Calculated properties

tetragonal ZnPtRhMn (P4mm, #99) by r2SCAN meta-GGA => crystal density 12.38 g cm⁻³, energy relative to the most stable decomposition products 35 meV per atom, energy of cohesion 4.52 eV atom⁻¹, DOS(EF) 0.34 per eV per atom
orthorhombic ZrSrO3 (Imma, #74) by HSE06 hybrid DFT => net magnetization 0.0 μB/atom
orthorhombic MgLi2GeO4 (Pmn21, #31) by r2SCAN meta-GGA => V/N 11 A^3/atom
orthorhombic VMn2F6 (Pbcn, #60) by r2SCAN meta-GGA => V/N 13 A^3/atom
monoclinic OsTl5O6 (C2/m, #12) by r2SCAN meta-GGA => maximum local moment m_max 0.47 μB, Js 0.05 T, absolute value of the spin polarization at EF 95 %, energy by which FM order is favored over the best competing order 15 meV per magnetic atom
monoclinic ZrCuCsTe3 (P21/m, #11) by r2SCAN+rVV10 => E_f -1.0 eV atom⁻¹
tetragonal MnBaO2 (I-42d, #122) by r2SCAN+rVV10 => maximum local moment m_max 3.82 μB, Js 0.00 T, energy by which FM order is favored over the best competing order -109 meV per magnetic atom
GdCrF6 (Fm-3m) by GGA-PBE => V/N 18 A^3/atom
trigonal Pb2BaF6 (P3, #143) by HSE06 hybrid DFT => calculated band-gap energy 5.3 eV
Li4Cu2S3 (P-1) by r2SCAN meta-GGA => E_f -1.1 eV atom⁻¹
rock salt ThN by r2SCAN+rVV10 => E_f -1.8 eV atom⁻¹ [experimental value: formation enthalpy = -93.5 kcal/mol, or -2.03 eV/atom (single crystal, 298 K)]
tetragonal CrCs2Br4 (P4/mmm, #123) by r2SCAN+U => net magnetization 0.0 μB/atom
hexagonal PbF2 (P-62m, #189) by HSE06 hybrid DFT => calculated smallest valence-to-conduction band separation at the same k-point 4.45 eV [experimental value: PbF2 (Fm-3m): band gap = 5.84 eV (298 K, reflectance)]
tetragonal RuRbO2F2 (P4/mmm, #123) by r2SCAN+rVV10 => V/N 15 A^3/atom
rhombohedral CdK4P2 (R-3m, #166) by GGA-PBE => crystal density 2.13 g cm⁻³, energy relative to the most stable decomposition products -81 meV per atom, energy of cohesion 1.97 eV atom⁻¹
orthorhombic AlCo3Mn2Th3 (Amm2, #38) by r2SCAN meta-GGA => E_f -0.2 eV atom⁻¹
tetragonal LiAlS2O8 (P-4, #81), compare: mixture by GGA-PBEsol => PBEsol equilibrium volume 15.08 A^3/atom, energy of formation ΔEf (GGA-PBEsol) -1.907 eV atom⁻¹
cubic AlBe4Fe (F-43m, #216) by GGA-PBE => net magnetization 0.1 μB/atom
fluorite-type CoF2 by r2SCAN+rVV10 => crystal density 5.33 g cm⁻³, energy relative to the most stable decomposition products 23 meV per atom, energy of cohesion 4.49 eV atom⁻¹ [experimental value: CoF2 (P42/mnm): cohesive energy = 4.37 eV per atom (heats of formation); CoF2 (tetragonal, P42/mnm): density = 4.46 g/cm³]
monoclinic Pt2NiFe2 (C2/m, #12) by r2SCAN meta-GGA => V/N 13 A^3/atom
tetragonal MnSiN2 (I-42d, #122) by r2SCAN meta-GGA => maximum local moment m_max 3.79 μB, Js 0.00 T, energy by which FM order is favored over the best competing order -351 meV per magnetic atom
orthorhombic KBBr4 (Ama2, #40) by GGA-PBE => calculated band-gap energy 4.6 eV
monoclinic PdFe2Cl8 (C2/m, #12) by r2SCAN+U+rVV10 => calculated smallest valence-to-conduction band separation at the same k-point 1.59 eV
rhombohedral FeZrB2O6 (R-3, #148) by GGA-PBE => E_f -2.4 eV atom⁻¹
GdPt2Al (Pnma) by r2SCAN meta-GGA (remark: the magnetic order is undecided) => net magnetization 0.0 μB/atom
CaAcV2O6 (Imm2) by r2SCAN meta-GGA => maximum local moment m_max 1.10 μB, Js 0.00 T, absolute value of the spin polarization at EF 0.0 %, energy by which FM order is favored over the best competing order -34 meV per magnetic atom
tetragonal WTaNa2O6 (I4/mmm, #139) by r2SCAN meta-GGA => net magnetization 0.0 μB/atom
rhombohedral RhPtTe3 (R-3m, #166) by r2SCAN+rVV10 => V/N 24 A^3/atom
LiZnNiF6 (P42nm) by r2SCAN+U (remark: the magnetic order is undecided) => net magnetization 0.1 μB/atom
tetragonal NiLi3O3 (P42/mnm, #136) by r2SCAN meta-GGA => calculated band-gap energy 0.9 eV
orthorhombic TlI7 (Pbam, #55) by HSE06 hybrid DFT => calculated band-gap energy 1.4 eV
rhombohedral YTlS2 (R-3m, #166) by GGA-PBE => net magnetization 0.0 μB/atom